crystal	space group	case	method	result	measured
ε-TiH₂	I4/mmm	-	PET-OMat-S (machine-learned potential)	minimum optical phonon frequency ω_min at the Γ point (imaginary modes negative) 1060 1/cm	-
CuBa₂O₂Cl	R3̄m	-	GGA-PBEsol	cell parameter a 4.232 Å; unit-cell parameter c 28.12 Å; density ρ 4.633 g/cm³; average nearest-neighbor distance 2.290 Å	a = 4.264, c = 28.57 Å (diffraction)
InPd₂Sb (indium palladium antimonide)	P6̄m2	-	optB88-vdW	calculated band gap 0.00 eV	-
MgZnO₂ (magnesium zinc oxide)	P6̄m2	-3% biaxial strain in the (0001) plane, other dimensions held	PBEsol+U	calculated lowest direct band-gap energy E_dir 3.099 eV	MgZnO2 (alloy, P63mc): band gap 4.5 eV (film)
GaAl₂N₃ (gallium aluminum nitride)	I4/mmm	-2.25% biaxial strain in the (100) plane, other dimensions held	PBE0@PBE	calculated lowest direct band-gap energy E_dir 5.741 eV	GaAl2N3 (alloy, P63mc): band gap 4.87 eV (film, optical transmittance and reflectance)
fcc Ir	Fm-3m	-	LDA	density of states within about 0.4 eV of the Fermi energy 0.899 states/eV per atom	-
Ti₂CS	P6₃/mmc	-	GGA-PBEsol	phonon-limited in-plane resistivity ρab at 300 K 13.89 μΩ cm; phonon-limited electrical resistivity ρc at 300 K 17.07 μΩ cm; electron-phonon coupling constant λ 0.112; conduction-electron mean free path at 300 K 20.59 nm	resistivity 52 μΩ cm (MAX phase, 300 K, residual resistivity ratio 2.3), resistivity 52 μΩ cm (211 MAX phase, 300 K)
CaF₂ (calcium fluoride)	Fm3̄m	+1% biaxial strain in the (111) plane	PET-OMat-S (machine-learned potential)	direction-averaged lattice contribution to the thermal conductivity at 300 K 5.908 W/(m K); phonon thermal conductivity perpendicular to the c-axis at 300 K 5.739 W/(m K); lattice thermal conductivity in the c direction at 300 K 6.245 W/(m K); mean phonon thermal conductivity κph at 300 K, excluding phonon-isotope scattering 5.925 W/(m K)	unstrained CaF2 (Fm-3m): thermal conductivity 9.7 W/(m K) (295 K, two-strip method), thermal conductivity 10 W/(m K) (295 K), thermal conductivity 9.76 W/(m K) (300 K)
MgAlSi (magnesium aluminum silicide)	P4/nmm	-	r²SCAN	ρλ figure of merit for c-axis transport 18.92 10⁻¹⁶ Ω m²	-
fluorite-type PtAl2	Fm-3m	+1.6% biaxial strain in the (110) plane	GGA-PBE	volume 17.7 A^3/atom	unstrained PtAl2 (Fm-3m): volume 17.20 Å³/atom (diffraction)
K₂Te (potassium telluride)	Fm3̄m	at 4.5 GPa	GW (G0W0@PBE)	calculated band gap 4.20 eV	-
Mg₃Be intermetallic	P6₃/mmc	-	GGA-PBEsol	bulk modulus B0 49 GPa	-
B2 ScRh	Pm-3m	-	GGA-PBEsol	cell parameter a 3.187 Å; density ρ 7.583 g/cm³; average nearest-neighbor distance 2.760 Å; mean bond length at the Rh site for 8-fold coordination 2.760 Å	a = 3.206 Å (CsCl type)
Al2PAs	P-4m2	-	GGA-PBEsol	Debye temperature from elastic constants 442.6 K	-
Ca₃NSb	Pm3̄m	-3% biaxial strain in the (111) plane	r²SCAN	me* 0.19 mₑ	-
RuO₂ (ruthenium oxide)	P4₂/mnm	-1% uniaxial strain along [001]	GGA-PBEsol	room-temperature resistivity 47.7 μΩ cm	unstrained RuO2 (P42/mnm): resistivity 40 μΩ cm (298 K)
ZrTe (zirconium telluride)	P6̄m2	-1.2% uniaxial strain along [0001]	r²SCAN	cell parameter a 3.825 Å; unit-cell parameter c 3.822 Å; density ρ 7.504 g/cm³; average nearest-neighbor distance 2.920 Å; shortest Te–neighbor distance in the first coordination shell 2.920 Å; longest Te–neighbour distance in the first coordination sphere 2.920 Å	unstrained ZrTe (P-6m2): a = 3.764, c = 3.86 Å (295 K, powder X-ray diffraction)
HfMoN₂ (hafnium molybdenum nitride)	P6̄m2	-	GGA-PBEsol	formation enthalpy -0.99 eV atom⁻¹	-
zinc-blende BSb	-	-	GGA-PBEsol	highest Γ-point phonon frequency of the simulation cell 623.1 1/cm; νH 0.182; polycrystalline P-wave velocity 5.995 km/s; transverse sound velocity vt of the polycrystalline aggregate 3.739 km/s; Debye temperature from elastic constants 468.7 K	-
CaCN2	R-3m	at 20 GPa	GLLB-SC	calculated lowest direct band-gap energy E_dir 6.455 eV	-
SbAlN₂	R3̄m	-	GGA-PBEsol	density of states within about 0.2 eV of the Fermi energy 0.167 states/eV per atom; Fermi velocity averaged over the Fermi surface 5.418 10⁵ m/s; isotropic shear modulus μ (Hill approximation) 65.59 GPa; isotropic Young's modulus in the Voigt–Reuss–Hill (VRH) scheme 175.4 GPa; elastic stiffness coefficient c11 276.0 GPa; elastic stiffness coefficient c12 105.7 GPa	-
fcc Pt	-	at 10 GPa	r²SCAN	volume 14.8 A^3/atom	Pt (Fm-3m) at ambient pressure: volume 15.09 Å³/atom (diffraction)
galena (PbS)	Fm-3m	started as rocksalt	r²SCAN+SOC	volume 26.4 A^3/atom	volume 25.86 Å³/atom (120 K, diffraction)
rock-salt BaSe	Fm3̄m	-	GGA-PBEsol	bulk modulus B0 40 GPa	bulk modulus 36 GPa (NaCl type, mean cation polyhedral modulus, equals crystal's by symmetry)
Li₂AgSn intermetallic	F4̄3m	-	GGA-PBEsol	volume 17.0 A^3/atom	volume 17.58 Å³/atom (diffraction)
RuIr intermetallic	P4/mmm	-	r²SCAN	density of states within about 0.2 eV of the Fermi energy 0.868 states/eV per atom; Fermi velocity averaged over the Fermi surface 7.129 10⁵ m/s; isotropically averaged Drude plasma energy 10.10 eV; in-plane Drude plasma frequency 10.14 eV; Drude ħω_p (c-axis component) 10.01 eV; ρ0λ averaged over transport directions 3.953 10⁻¹⁶ Ω m²	-
AuCuGe2	P-3m1	on the lattice of AuCuSn2	GGA-PBEsol	density of states within about 0.2 eV of the Fermi energy 0.397 states/eV per atom; Fermi velocity averaged over the Fermi surface 9.562 10⁵ m/s; isotropically averaged Drude plasma energy 7.175 eV; in-plane Drude plasma frequency 7.562 eV; Drude ħω_p (c-axis component) 6.328 eV; ρ0λ averaged over transport directions 9.775 10⁻¹⁶ Ω m²	-
c-BAs	-	-	GW (G0W0@PBE)	calculated lowest direct band-gap energy E_dir 4.116 eV	smallest direct gap 4.12 eV (298 K, ellipsometry)
SrAlSi (strontium aluminum silicide)	P6̄m2	-	r²SCAN	phonon-limited in-plane resistivity ρab at 300 K 43.39 μΩ cm; phonon-limited electrical resistivity ρc at 300 K 117.3 μΩ cm; electron-phonon coupling constant λ 0.808; conduction-electron mean free path at 300 K 3.823 nm	-
W2IrCu	Pmm2	-	r²SCAN	bulk modulus B0 303 GPa	-
MoWCSi	Pmm2	-	r²SCAN	density of states within about 0.2 eV of the Fermi energy 0.443 states/eV per atom; Fermi velocity averaged over the Fermi surface 3.929 10⁵ m/s; isotropically averaged Drude plasma energy 4.181 eV; ρ0λ averaged over transport directions 13.36 10⁻¹⁶ Ω m²	-
MgZnSe₂ (magnesium zinc selenide)	P3m1	-1% biaxial strain in the (0001) plane	PBEsol on HSE06 bands + spin-orbit coupling	directionally averaged electron mobility at 300 K 480.2 cm²/Vs; electron mobility (strain-plane average, 300 K) 498.5 cm²/Vs; 300 K electron mobility, perpendicular to the plane of strain 443.5 cm²/Vs; one-third of the trace of the hole mobility tensor at 300 K 45.45 cm²/Vs; ⟨μh⟩ in the strained plane (300 K) 58.88 cm²/Vs; hole mobility μ⊥ at 300 K (perpendicular to the strain plane) 18.60 cm²/Vs	-